| compound | space group | system | functional | remark | result | measured |
|---|---|---|---|---|---|---|
| tetragonal MgSc$_{2}$Ge$_{2}$ | P4/mbm, tetragonal | - | DFT-LDA | doubtful: it includes the strain energy of another functional's geometry | heat of formation -0.77 eV/atom | - |
| monoclinic MgCrF$_{5}$ | C2/c, monoclinic | spins up-down-up-down | WC | - | magnetization M 0.00 μB per atom | - |
| hexagonal La$_{3}$TiSb$_{5}$ | P6$_{3}$/mcm, hexagonal | -3% uniaxial strain along [11-20], other dimensions held | GGA-PBEsol | - | uniaxial tensile stress (negative in compression) -4.106 GPa | - |
| bcc V | - | -1% biaxial strain in the (111) plane | AM05 | - | volume 12.9 A^3/atom | unstrained V (Im-3m): volume = 13.78 Å³/atom (diffraction) |
| monoclinic Sr$_{2}$SnTe$_{5}$ | Cm, monoclinic | - | TM | - | theoretical band gap 0.00 eV | - |
| CBrN | P4/nmm | at 1 GPa | PET-OMAD-S+D3(BJ) (machine-learned potential) | - | minimum optical phonon frequency ω$_{min}$ at the Γ point (imaginary modes negative) 76.11 cm^-1 | - |
| orthorhombic NbNi$_{5}$Pd$_{3}$ | Imm2, orthorhombic | on the lattice of NbPd3Au5 | GGA-PBEsol | - | magnetization M 0.21 μB per atom | - |
| trigonal MgAl$_{2}$SnO$_{6}$ | P-3m1, trigonal | - | GW (G₀W₀@HSE06) | - | theoretical band gap 3.05 eV | - |
| Co | P4132 | -1.2% biaxial strain in the (001) plane | r²SCAN | - | theoretical band gap 0.00 eV | unstrained Co (phase not stated): band gap = 0 eV (a metal, no gap) |
| monoclinic HgMoO$_{4}$ | C2/c, monoclinic | on the lattice of MnMoO4 | DFT-LDA | - | theoretical minimum direct band gap 1.603 eV | - |
| triclinic As$_{2}$S$_{7}$ | P-1, triclinic | - | rev-vdW-DF2 | - | conduction-band effective mass 0.69 m0 | - |
| tetragonal MoCoFe$_{2}$ | P4/mmm, tetragonal | - | GGA-PBEsol | - | density 9.818 g/cm3; mean nearest-neighbor separation 2.516 Å; a-axis length 3.562 Å; cell length c 3.554 Å; Fe-site bond length averaged over the 12 nearest neighbours 2.517 Å | - |
| monoclinic ordered CdS$_{0.625}$Se$_{0.125}$Te$_{0.25}$ | P2/m, monoclinic | - | r²SCAN | - | theoretical band gap 0.00 eV | - |
| Eu2MnH6 | P-3m1 | on the lattice of Eu2MgH6 | TM | - | density of states N(E) averaged over approximately E$_{F}$ ± 0.2 eV 1.297 states/eV per atom; spin polarisation in the vicinity of the Fermi level 90.73 %; largest atomic spin magnetic moment 6.475 Bohr magnetons | - |
| trigonal CsKSF$_{6}$ | P312, trigonal | - | HSE | - | onset of the high-absorption region (α ≥ 10/μm) 5.363 eV; reflectivity R(λ = 589 nm) 4.051 %; n(589 nm) 1.504; extinction coefficient k at 589 nm 0.000; n(193 nm) 0.891; extinction coefficient k at 193 nm 0.004 | - |
| SnAl2GeP4 | Amm2 | Amm2 order with 0% unlike pairs | PET-MAD-S 1.6 (machine-learned potential) | - | energy relative to the ordered Fmm2 structure 2.982 meV atom⁻¹ | - |
| KCdCO3H | P-6m2 | - | SevenNet-l3i5+D3(BJ) (machine-learned potential) | - | volume 13.6 A^3/atom | - |
| orthorhombic HfZrNi$_{2}$Au | Cmmm, orthorhombic | +1% biaxial strain in the (001) plane | GGA-PBEsol | - | theoretical band gap 0.00 eV | - |
| ZrTeSe4 | C2/m | +3% biaxial strain in the (100) plane | r2SCAN+rVV10 | - | conduction-band effective mass 0.13 m0 | - |
| tetragonal Y$_{3}$CoO | P4/mbm, tetragonal | - | PBEsol+DMFT | - | long-time d-shell moment in the paramagnet (maximum over sites) 0.303 Bohr magnetons; largest instantaneous d-shell magnetic moment 1.507 Bohr magnetons; ratio of the quasiparticle effective mass to the band mass 1.230 | - |
| C10H22MnN4O16P4 | P-1 | at 5 GPa | rVV10 | - | volume 8.2 A^3/atom | C10H22MnN4O16P4 (P-1) at ambient pressure: volume = 9.59 Å³/atom (291 K, diffraction) |
| LuHBrI | P-3m1 | P-3m1 order with 15% unlike pairs | revPBE0 | - | theoretical band gap 4.71 eV | - |
| tetragonal ordered Zn$_{2}$S$_{0.5}$Se$_{0.5}$Po | I-42m, tetragonal | +3% uniaxial strain along [110] | DFT-LDA | - | theoretical band gap 0.00 eV | - |
| monoclinic SiS$_{2}$ | C2/c, monoclinic | - | BEEF-vdW | - | theoretical band gap 1.85 eV | - |
| orthorhombic Ru$_{3}$Pd$_{3}$Al$_{5}$Sn | Cmm2, orthorhombic | - | GGA-PBEsol | - | volume 14.2 A^3/atom | - |
| trigonal WPtSe$_{2}$Te$_{2}$ | P-3m1, trigonal | - | rVV10 | - | minimum optical phonon frequency ω$_{min}$ at the Γ point (imaginary modes negative) 23.48 cm^-1 | - |
| orthorhombic SnTiVN$_{4}$ | Cmc2$_{1}$, orthorhombic | - | GFN1-xTB (tight binding) | doubtful: it relaxed to a cell whose proportions differ from the given one's by over 8% | minimum optical phonon frequency ω$_{min}$ at the Γ point (imaginary modes negative) -87.04 cm^-1 | - |
| BeHg3S4 | P-43m | - | r²SCAN | - | volume 22.6 A^3/atom | - |
| ZrCo7 | P-6m2 | - | GGA-PBEsol | - | transverse acoustic velocity v$_{T}$ in polycrystalline form 2.776 km s⁻¹; elastic-constant Debye temperature T$_{D}$ 411.8 K | - |
| cubic Na2WBr6 | Fm-3m | - | HSE | - | minimum optical phonon frequency ω$_{min}$ at the Γ point (imaginary modes negative) -234.0 cm^-1 | - |
| Ti10Zn8InGa | I4/mmm | - | WC | - | density of states N(E) averaged over approximately E$_{F}$ ± 0.4 eV 0.985 states/eV per atom | - |
| ZnHg3S4 | R3m | - | r²SCAN | - | heat of formation -0.36 eV/atom | - |